Computed values

## CuAlSeS (I2$_{1}$2$_{1}$2$_{1}$, no. 24)
r2SCAN meta-GGA results
volume: 19.9 Å³ per atom

## ordered VI$_{2.5}$Br$_{0.5}$ (Pmmn, no. 59)
r²SCAN+rVV10 results
volume: 34.1 Å³ per atom

## KHf$_{4}$(CN$_{2}$)$_{2}$F$_{13}$ (P$\bar{4}$2$_{1}$m, no. 113)
r2SCAN meta-GGA results
volume: 13.8 Å³ per atom

## Ca$_{2}$HfO$_{4}$ (Pbam, no. 55)
r2SCAN meta-GGA results
volume: 13.1 Å³ per atom

## Cs2ICl5 (P21/m)
r2SCAN meta-GGA results
volume: 36.4 Å³ per atom

## ZnSiO3 (Pnma)
r2SCAN meta-GGA results
volume: 8.2 Å³ per atom
measured: ZnSiO3 (C2/c): volume = 11.05 Å³/atom (diffraction)

## Nb$_{2}$ZnAl$_{5}$ (P4/mmm, no. 123)
r2SCAN meta-GGA results
volume: 15.8 Å³ per atom

## potassium cuprate(III) (Pmmm, no. 47)
HSE06 hybrid DFT results
volume: 14.3 Å³ per atom
measured: KCuO2 (Cmcm): volume = 17.39 Å³/atom (diffraction)

## Ca2OCl2 (P21/c)
r2SCAN meta-GGA results
volume: 22.2 Å³ per atom

## Tl2SrTiS4 (I-42m, #121)
r²SCAN+rVV10 results
volume: 26.0 Å³ per atom

## TiPdSi (Pnma, no. 62)
r2SCAN meta-GGA results
volume: 14.7 Å³ per atom

## CsGaSnS$_{4}$ (P2/c, no. 13)
r²SCAN+rVV10 results
volume: 30.1 Å³ per atom

## Ni$_{2}$HfTe$_{2}$ (Pnma, no. 62)
r2SCAN meta-GGA results
volume: 21.5 Å³ per atom

## LiCu$_{3}$Bi$_{8}$Te$_{2}$ (R$\bar{3}$m, no. 166)
r²SCAN+rVV10 results
volume: 28.8 Å³ per atom

## La3ScAlS7 (P63, #173)
r2SCAN meta-GGA results
volume: 23.6 Å³ per atom

## β-sulfur trioxide (P2$_{1}$/c, no. 14)
optB86b-vdW results
volume: 13.3 Å³ per atom
measured: volume = 13.78 Å³/atom (diffraction)

## KMoO$_{3}$ (Pm$\bar{3}$m, no. 221)
r²SCAN+rVV10 results
volume: 11.9 Å³ per atom

## rock-salt SnP (Fm-3m)
DFT (PBEsol) results
volume: 20.9 Å³ per atom

## TcAlGe (P4/nmm)
r2SCAN meta-GGA results
volume: 14.2 Å³ per atom

## Sc2Pt2SnTe (I-42d)
r2SCAN meta-GGA results
volume: 21.6 Å³ per atom

## Ti$_{2}$O$_{3}$F$_{2}$ (Immm, no. 71)
PBE0 results
volume: 12.7 Å³ per atom

## KTiO$_{2}$ (R$\bar{3}$m, no. 166)
r2SCAN meta-GGA results
volume: 12.6 Å³ per atom

## Fe$_{7}$Co$_{2}$ (P$\bar{3}$m1, no. 164)
r2SCAN meta-GGA results
volume: 11.5 Å³ per atom

## Sc$_{7}$Ti$_{2}$TaN$_{10}$ (C2/m, no. 12)
r2SCAN meta-GGA results
volume: 10.8 Å³ per atom